DFT results

| formula | space group | system | lab value | functional | remark | result |
|---|---|---|---|---|---|---|
| cubic FrCsAgAlCl6 | F-43m, no. 216 | - | - | HSE06+BSE | - | binding energy E_bind of the lowest momentum-direct exciton 0.839 eV; n_BSE(589 nm) 1.915 |
| trigonal BaSrAg2P2 | P-3m1, no. 164 | -2.4% biaxial strain parallel to (0001) | - | r2SCAN meta-GGA | - | V/N 23.9 Å³/atom |
| Cs3LaLu2S6 | Cm | - | - | DD-r2SCANH | - | calculated minimum direct band gap 4.356 eV |
| YInSe2 | Amm2 | - | - | HSE06 hybrid DFT | - | E_form -1.36 eV atom⁻¹ |
| K3H3Br2ClI3 | P1 | - | - | DFT-LDA | - | E_form -1.22 eV atom⁻¹ |
| tetragonal Rb2Cd2F4BrCl | I4mm, no. 107 | - | - | r2SCAN meta-GGA | - | V/N 23.6 Å³/atom |
| Sn7Ge3PbSi | P3m1 | at 1.5 GPa | - | PET-OMat-S (machine-learned potential) | - | V/N 31.4 Å³/atom |
| orthorhombic Sc2Ni3Rh3B4 | Cmmm, no. 65 | - | - | r2SCAN meta-GGA | - | V/N 11.5 Å³/atom |
| cubic In4Bi3Sb | P-43m, no. 215 | - | - | r2SCAN meta-GGA | - | Γ-point frequency of the computational cell's topmost phonon branch 159.2 cm^-1; InSb–InBi mixing energy (F-43m endmembers as reference) 3.521 meV atom⁻¹ |
| cubic TaRuAs | F-43m, no. 216 | - | - | HSE06 hybrid DFT | - | calculated band gap 1.34 eV |
| tetragonal Ni5SiP | P4/mmm, no. 123 | - | - | PET-OMat-S (machine-learned potential) | - | V/N 11.2 Å³/atom |
| hexagonal tricopper antimonide | P63/mmc, no. 194 | - | - | AM05 | - | electronic DOS in a window of about ±0.2 eV centered on the Fermi energy 0.273 states/eV per atom |
| tetragonal Ga4Ge2TeSe | I-4, no. 82 | - | - | PET-MAD-S 1.6 (machine-learned potential) | - | G_Hill 30.42 GPa; isotropic Young's modulus in the Voigt–Reuss–Hill (VRH) scheme 77.48 GPa; Γ-point frequency of the computational cell's topmost phonon branch 297.2 cm^-1; Ga2GeTe–Ga2GeSe mixing energy (I-42d endmembers as reference) 8.553 meV atom⁻¹; Hill-averaged Poisson ratio 0.273; longitudinal sound velocity v_l (polycrystalline) 4.322 km s⁻¹ |
| orthorhombic Nb6Cu3Ag | Amm2, no. 38 | - | - | HSE06 hybrid DFT | - | electronic DOS in a window of about ±0.2 eV centered on the Fermi energy 0.456 states/eV per atom |
| trigonal SrCaPCl | P3m1, no. 156 | - | - | LDA (VWN) | - | electron effective mass m* 0.32 m₀ |
| tetragonal zinc silicate | I-42d, no. 122 | at p = 3 GPa | Zn2SiO4 (R-3) at ambient pressure: volume = 12.52 Å³/atom (diffraction) | rigid-ion Morse (force field) | - | V/N 11.1 Å³/atom |
| La2SrIn | P4/mmm | - | - | mBEEF | doubtful: it relaxed to a cell whose proportions differ from the given one's by over 8% | calculated band gap 0.00 eV |
| monoclinic InGa5Se5S | Cm, no. 8 | at p = 4 GPa | - | r2SCAN+D3(BJ) | - | V/N 22.5 Å³/atom |
| monoclinic aluminum phosphate | P21, no. 4 | ε_biax = +2.4% in the (001) plane, all other strains zero | - | DFT (PBEsol) | - | calculated minimum direct band gap 5.520 eV |
| tetragonal CdZnOS | P4/nmm, no. 129 | - | - | v2-sregTM | - | electronic DOS in a window of about ±0.2 eV centered on the Fermi energy 0.214 states/eV per atom |
| tetragonal barium orthogermanate | I4/mmm, no. 139 | uniaxial strain ε = +1% along [001] | - | HSE06 hybrid DFT | - | calculated band gap 4.17 eV |
| rhombohedral CuGeSbTe | R3m, no. 160 | - | - | DFT (PBEsol) | - | electronic DOS in a window of about ±0.2 eV centered on the Fermi energy 0.205 states/eV per atom; average Fermi velocity 5.254 10⁵ m/s |
| LiSr2CuO4 | P4/mmm | - | - | DFT (PBEsol) | - | lowest ω_opt(Γ) (< 0 if imaginary) 111.2 cm^-1; Tr(κ_L)/3 at 300 K 6.219 W/(m K); in-plane (⊥ c) lattice thermal conductivity at 300 K 5.696 W/(m K); lattice thermal conductivity parallel to c (300 K) 7.263 W/(m K); lattice thermal conductivity (κ_xx + κ_yy + κ_zz)/3 at 300 K with one isotope per element 6.276 W/(m K) |
| hexagonal titanium monoselenide | P-6m2, no. 187 | - | - | DFT (PBEsol) | - | electronic DOS in a window of about ±0.2 eV centered on the Fermi energy 0.213 states/eV per atom; average Fermi velocity 2.214 10⁵ m/s |
| tetragonal Cs2PtF4Cl2 | I4/mmm, no. 139 | - | - | WC | without LO-TO splitting | maximum zone-center phonon frequency (no LO-TO splitting) 554 cm^-1 |
| tetragonal Ni7Al | I4/mmm, no. 139 | -1.5% biaxial strain parallel to (100) | - | HSE06 hybrid DFT | doubtful | strain energy per atom 2.877 meV atom⁻¹; average in-plane stress (tensile positive) -3.924 GPa |
| rhombohedral Pb3SnO6 | R-3, no. 148 | - | - | r2SCAN+rVV10 | - | V/N 14.2 Å³/atom |
| ZrCo3Si2 | P6/mmm | - | - | DFT (PBEsol) | - | E_form -0.76 eV atom⁻¹ |
| rhombohedral Cs3Au3P2 | R-3m, no. 166 | - | - | DFT (PBEsol) | - | Debye temperature from elastic constants 105.4 K |
| Au2CuSb2Sn | R3m | - | - | DFT (PBEsol) | - | electronic DOS in a window of about ±0.2 eV centered on the Fermi energy 0.343 states/eV per atom |
| tetragonal TiNi5Sb | P4/mmm, no. 123 | - | - | PET-OMat-S (machine-learned potential) | - | lowest ω_opt(Γ) (< 0 if imaginary) 119.4 cm^-1 |
| orthorhombic Cr2NiAu3Pd2 | Fmmm, no. 69 | - | - | DFT (PBEsol) | - | V/N 14.8 Å³/atom |